Calculated properties

[PBE0] Na7Co2O6 (No. 15): ΔHf = -1.4 eV per atom
[SCAN] antifluorite dimagnesium silicide: elastic stiffness constant C33 = 131 GPa, elastic stiffness constant C44 = 51.6 GPa, elastic stiffness constant C66 = 51.6 GPa; vs lab value: C44 46.4 GPa (300 K)
[rev-vdW-DF2] CuP2 (copper diphosphide) (No. 14): lattice constant a = 5.791 Å, length of lattice vector b = 4.820 Å, c lattice constant = 7.523 Å, angle β between lattice vectors a and c = 112.62 degrees; vs lab value: a = 5.8, b = 4.806, c = 7.526 Å (X-ray diffraction, on the paper's own axes)
[BLYP] scheelite calcium tungsten oxide (remark: of the electrons alone, at long wavelengths): refraction index = 1.91, optical birefringence = 0.00993; vs lab value: refractive index 1.918 (scheelite, at 589 nm), size of the birefringence 0.017 (scheelite, at 589 nm)
[DFT-LDA] Sr5Nb4O15 (No. 165): static relative permittivity = 48; vs lab value: static permittivity 45.2 (powder, microwave dielectric resonator)
[evGW0] Ga4SnSe7 (No. 7), geometry: r2SCAN-rVV10: calculated minimum direct band gap = 3.22 eV; vs lab value: band gap 2.55 eV (monoclinic, single crystal)
[RPBE] Ce6Si4S17 (No. 2): calculated band gap = 0.1 eV; vs lab value: band gap 2.56 eV (triclinic)
[revPBE+D3] CeCoIn5 (No. 123): bulk modulus K = 76 GPa; vs lab value: bulk modulus 72.8 GPa
[optB86b-vdW] TiBr2 (titanium(II) bromide) (No. 164) (remark: in its own antiferromagnetic order): net magnetization = 0.0 Bohr magnetons per atom
[vdW-DF2] Ba2GdInSe5 (No. 36): spin magnetic moment μS on the gadolinium atom = 6.88 μB
[r²SCAN+D4] hcp holmium (remark: 4f moments left out): net magnetization = 0.6 Bohr magnetons per atom; vs lab value: saturation moment per atom 10.34 μB (low-temperature saturation magnetization)
[r²SCANh] Ag2VI3O11 (No. 61): calculated band gap = 2.0 eV
[r²SCAN+rVV10] KI (Fm-3m): E_coh = 2.88 eV per atom; vs lab value: cohesive energy 2.71 eV per atom (NaCl structure)
[DFT (PBEsol)] fluorite europium difluoride: lattice constant a = 5.761 Å; vs lab value: a = 5.84 Å (fluorite, nearest to 1:2 stoichiometry obtained, may contain some trifluoride)
[LC-ωPBE] chalcopyrite copper aluminium diselenide, using the r²SCAN-relaxed structure: calculated band gap = 6.9 eV; vs lab value: band gap 2.7 eV
[DFT (PBE)] scheelite zirconium orthogermanate: elastic stiffness constant C33 = 276 GPa, elastic stiffness constant C44 = 65.0 GPa, elastic stiffness constant C66 = 92.4 GPa
[RPBE] YAu2 (I4/mmm): volume per atom = 22 Å³/atom
[r²SCAN+D3] MAX-phase Ti2GeC: rigidity modulus μ of the isotropic aggregate = 120 GPa, effective isotropic Young modulus Y = 292 GPa, aggregate Poisson's ratio = 0.220, elastic stiffness constant C11 = 316 GPa, elastic stiffness constant C12 = 84.9 GPa, elastic stiffness constant C13 = 108 GPa
[PET-OMATPES (a learned potential that was trained on r²SCAN), at its own relaxed structure and not DFT's] α-MoSi2 (I4/mmm): volume per atom = 13 Å³/atom; vs lab value: volume 13.42 Å³/atom (diffraction)
[DFT (PBEsol)] claudetite (As2O3) (P21/c): calculated minimum direct band gap = 3.90 eV; vs lab value: band gap 4.0 eV (monoclinic)
[r²SCAN0] α-germanium monotelluride: calculated band gap = 1.3 eV; vs lab value: optical gap 0.5 eV
[PBE+D3] Pb (metallic lead) (No. 225): rigidity modulus μ of the isotropic aggregate = 12.9 GPa, effective isotropic Young modulus Y = 35.3 GPa, aggregate Poisson's ratio = 0.370, elastic stiffness constant C11 = 53.8 GPa, elastic stiffness constant C12 = 40.9 GPa, elastic stiffness constant C13 = 40.9 GPa; vs lab value: shear modulus 5.5 GPa (293 K), Young's modulus 16 GPa (thin rod), Poisson's ratio 0.43 (298 K), C11 48 GPa (single crystal, 298 K), C12 39.2 GPa (fcc)
[BEEF-vdW] Cs2AgF4 (No. 64): lattice constant a = 14.716 Å, length of lattice vector b = 6.730 Å, c lattice constant = 6.730 Å
[G0W0@PBE] KAg2SbS3 (No. 2), using the r²SCAN-relaxed structure: calculated minimum direct band gap = 2.66 eV